Computed values

| Crystal | Space group | Case | Theory | Result | expt. |
|---|---|---|---|---|---|
| CaMgF4 | Pmn21 | - | PBE | volume per atom 11.6 Å³/atom | - |
| Ba3ZrTi2O9 | P4/mmm | - | PBEsol | cell parameter a 4.070 Å; unit cell dimension c 12.11 Å; mass per unit volume 6.149 g cm⁻³; mean nearest-neighbour distance 2.164 Å | - |
| Ge3C | P2/m | - | PET-OMat-S (machine-learned potential) | lowest zone-center optical phonon frequency (negative if imaginary) 47.19 1/cm | - |
| ZrMoTe4 | P-6m2 | - | r²SCAN | D(E) averaged from about 0.2 eV below to about 0.2 eV above EF 0.208 states/eV per atom | - |
| ZnHgSeTe | R3m | (10-10)-plane biaxial strain: -1.5% | PBE | volume per atom 29.7 Å³/atom | - |
| Y2Mn2N3Cl3 | P-6m2 | - | PBE | volume per atom 18.1 Å³/atom | - |
| WZ AlAs | - | - | PW91 | arithmetic mean of the Voigt and Reuss shear moduli 39.04 GPa; modulus of elasticity (Hill average) 98.22 GPa; elastic modulus C11 125.1 GPa; elastic modulus C12 45.17 GPa; elastic modulus C13 31.41 GPa | AlAs (F-43m): shear modulus = 42.4 GPa, Young's modulus = 116 GPa |
| CsCu4Se3 | P4/mmm | - | RPBE | N(EF) 0.375 states/eV per atom | - |
| h-BN | P63/mmc | +2.4% biaxial strain in the (0001) plane, other dimensions held | rev-vdW-DF2 | mean nearest-neighbour distance 1.484 Å; min. N–1NN distance 1.484 Å; maximum distance from N to its first-shell neighbors 1.484 Å | - |
| PtNi3Ge4 | R3 | - | r²SCAN | D(E) averaged from about 0.2 eV below to about 0.2 eV above EF 0.374 states/eV per atom | - |
| Si2GeO6 | C2 | - | PBE | cell parameter a 8.781 Å; b 4.992 Å; unit cell dimension c 5.561 Å; mass per unit volume 3.062 g cm⁻³; mean nearest-neighbour distance 1.642 Å; conventional unit-cell parameter β 90.63 ° | - |
| Sb | Pm-3m | at 0.5 GPa | PBE | N(EF) 0.485 states/eV per atom; ⟨vF⟩ 15.99 10⁵ m/s; arithmetic mean of the Voigt and Reuss shear moduli 22.97 GPa; modulus of elasticity (Hill average) 60.96 GPa; elastic modulus C11 145.3 GPa; elastic modulus C12 15.48 GPa | Sb (R-3m) at ambient pressure: Young's modulus = 77.9 GPa (298 K); Sb (trigonal, R-3m) at ambient pressure: shear modulus = 20 GPa |
| CaFe4Al8 | Fmm2 | - | PBE | maximum local spin moment 1.520 Bohr magnetons | CaFe4Al8 (I4/mmm): ordered moment = 0.714 μB (for Fe, 4 K, neutron powder diffraction) |
| Cu2CdSnO4 | P-3m1 | - | PBE+D3(BJ) | cell parameter a 3.277 Å; unit cell dimension c 11.11 Å; mass per unit volume 6.784 g cm⁻³; mean nearest-neighbour distance 2.124 Å | - |
| Mg2SSe | P-4m2 | -1% uniaxial strain along [110] | PBEsol | calculated band gap Eg 2.69 eV | - |
| Ga4PAs2Sb | Amm2 | +2% [010] uniaxial strain, lateral dimensions fixed | GFN1-xTB (tight binding) | strain energy Es 3.133 meV per atom; uniaxial stress (+ tensile, − compressive) 1.978 GPa | - |
| LuTaO4 | P-42_1m | - | r²SCAN | calculated band gap Eg 3.71 eV | - |
| Mg3ZnO4 | Pmmm | -3% [100] uniaxial strain, lateral dimensions fixed | rigid-ion Morse (force field) | strain energy Es 8.957 meV per atom; uniaxial stress (+ tensile, − compressive) -10.55 GPa | - |
| FeTe | - | sheet | WC | vacuum work function 4.35 eV | - |
| Sn2SiGe3 | Imm2 | (001)-plane biaxial strain: +1% | GFN1-xTB (tight binding) | strain energy Es 1.529 meV per atom; mean biaxial stress (tension positive) 0.850 GPa | - |
| Ba2SnPbO6 | Fm-3m | (110)-plane biaxial strain: -1.6% | PBEsol | strain energy Es 6.833 meV per atom; mean biaxial stress (tension positive) -4.588 GPa | - |
| W3MoS8 | Pmm2 | -1.2% biaxial strain in the (010) plane | LDA | calculated minimum direct band gap 1.326 eV | Mo0.25W0.75S2 (alloy, P63/mmc): band gap = 2.27 eV (1 layer, 300 K, scanning tunnelling spectroscopy) |
| double perovskite Ba2YTaO6 | Fm-3m | uniaxially strained by -1% along [110] | PBE | lowest zone-center optical phonon frequency (negative if imaginary) -92.16 1/cm; orientationally averaged electronic relative permittivity εr,∞ 4.609; long-wavelength index of refraction (isotropic average) 2.147 | - |
| Tl2TaNbO6 | P4/mmm | - | MACE-MPA-0+D3(BJ) (machine-learned potential) | volume per atom 13.5 Å³/atom | - |